Q: What does r²SCAN with the coupling to phonons give for Be₂V₄C₅ (space group P-3m1, no. 164)?
A: The electronic heat capacity coefficient γ_el (r2SCAN functional) is 10.25 mJ/(mol K²).

Q: What does HSE06 give for ordered GaTe₀.₅Se₀.₅ (space group P6₃mc, no. 186)?
A: The calculated band gap is 1.24 eV.
When GaTe0.5Se0.5 (alloy, monoclinic, C2/m) is measured, the band gap is 1.8 eV (nanostructure, photoluminescence).

Q: What does r2SCAN give for Ta₃BiS₆ (space group P6₃22, no. 182)?
A: The net magnetization is 0.00 μB per atom.

Q: What does r2SCAN give for TiZr₆N₆H₂ (space group R3m, no. 160)?
A: The calculated band gap is 0.00 eV.

Task: estimate the Boltzmann equation in r²SCAN result for BiCoTh (space group F-43m, no. 216) (temperature: 300).
Answer: lattice thermal conductivity (κ_xx + κ_yy + κ_zz)/3 at 300 K (r2SCAN, BTE) 11.92 W m-1 K-1, κ_lat along the lowest-conductivity axis (T = 300 K, BTE, r²SCAN) 11.92 W m-1 K-1, κ_L anisotropy (max/min) at 300 K from the r²SCAN phonon BTE 1.00, mean fractional phonon linewidth at T = 300 K from r²SCAN Boltzmann transport calculations 1.60 % and coherence fraction κ_C/(κ_P + κ_C) at 300 K from r2SCAN BTE calculations 2.00 %

Q: What does r²SCAN+U give for LiMnF3 (space group P3c1)?
A: The ρ is 3.47 g cm⁻³ and the energy above the convex hull of competing phases is 55 meV per atom.

Task: estimate the r2SCAN result for the (110) Be₃ZnTe₄ surface (space group I-42m, no. 121).
Answer: specific surface energy 0.40 J/m²

Q: What does r2SCAN give for Mg₂NaB₆C₆ (space group P-31m, no. 162)?
A: The volume per atom is 10.5 Å^3/atom.

Task: estimate the r2SCAN result for IrCa₄Sr (space group I4/m, no. 87).
Answer: bulk modulus 18 GPa

Task: estimate the r²SCAN+rVV10 result for HgZnAsI (space group Pna21).
Answer: volume per atom 30.3 Å^3/atom

Task: estimate the r2SCAN result for MgSr₂H₄F₂ (space group I4/mmm, no. 139) (remark: or more).
Answer: m*_e along the heaviest axis 50 m0

Task: estimate the HSE06 result for orthorhombic TaLaO₄.
Answer: calculated band gap 4.95 eV

Q: What does r²SCAN+rVV10 give for HgBS (space group P-3m1, no. 164)?
A: The ΔE_f is -0.29 eV atom⁻¹.

Q: What does r2SCAN give for the (02-21) Al₉Ni₃Dy surface (space group R32, no. 155) (ISPIN = 1)?
A: The specific surface energy is 1.68 J/m².

Q: What does r²SCAN+rVV10 give for CdTlKSe₃ (space group Cc, no. 9)?
A: The ΔE_f is -0.77 eV atom⁻¹.

Task: estimate the r²SCAN+U result for Mg4VO5 (space group I4/m) (temperature: 300).
Answer: 4-phonon to total scattering rate ratio τ_4ph⁻¹/τ_tot⁻¹ for heat-carrying modes (phonon BTE, r2SCAN+U, 300 K) 5.9 %, Λ_50 (r2SCAN+U phonon BTE, 300 K) 72.3 nm and Δκ_lat/κ_lat on full isotopic enrichment of every element (r2SCAN+U, 300 K) 5.1 %

Task: estimate the r2SCAN result for the (10-1) Sc₃BaTe₆ surface (space group C2/m, no. 12).
Answer: electron work function 5.40 eV

Task: estimate the an optimally tuned hybrid result for MgP₄ (space group P2₁/c, no. 14).
Answer: calculated band gap 1.21 eV

Q: What does r²SCAN+U give for Ni₂CaF₆ (space group P-31m, no. 162)?
A: The ρ is 3.95 g cm⁻³ and the energy above the convex hull of competing phases is 15 meV per atom.

Q: What does r2SCAN give for NZP-type CaTi₄P₆O₂₄?
A: The shear modulus of elasticity is 54 GPa and the elastic modulus is 129 GPa.

Q: What does G0W0 from r²SCAN give for Sb₂O₃F₃ (space group Amm2, no. 38)?
A: The band narrowing at E_F from r2SCAN to G0W0 is -4 %, the width of the occupied bands in r²SCAN-based single-shot GW is 2.20 eV and the quasiparticle renormalization factor Z at E_F from G₀W₀ on top of r²SCAN is 0.59.

Q: What does r2SCAN give for Al₂Cs₄O₅ (space group Pnma, no. 62)?
A: The ΔE_f is -2.31 eV atom⁻¹.

Q: What does G0W0 from r²SCAN give for Pd₃Sb₂Te₂ (space group R-3m, no. 166) (start: r²SCAN)?
A: The excited-electron lifetime at 2 eV from one-shot GW is 6.0 fs, the G0W0 electron inelastic mean free path at 2 eV is 2.2 nm, the inelastic lifetime τ of 2 eV holes in the G0W0 approximation is 6.7 fs, the hole IMFP at 2 eV (G0W0) is 2.9 nm and the G0W0 electron inelastic mean free path at 5 eV is 1.8 nm.

Task: estimate the HSE06 result for SnTiO₃ (space group R3m, no. 160).
Answer: ΔE_f -2.29 eV atom⁻¹